First-principles data

Compound, Symmetry, observed, Functional, Mean atomic volume [A^3/atom]
TaW2Mo, Fm-3m, -, DFT-r2SCAN, 16
Ru2Rh2NiAl5, #99, -, PET-OMat-S (machine-learned potential), 13
WTlO4, #65, -, AM05, 14
SrAg2In5, #71, -, DFT-r2SCAN, 25
Cu3Sn, #194, "Cu3Sn (Cmcm): volume 14.29 Å³/atom (293 K, diffraction)", DFT-PBEsol, 14
NaLi3Cu2As2, #6, -, PET-MAD-S 1.6 (machine-learned potential), 17
YScO2, #166, -, MACE-MPA-0 (machine-learned potential), 17
Sn3CdTe4, #65, -, DFT-PBEsol, 30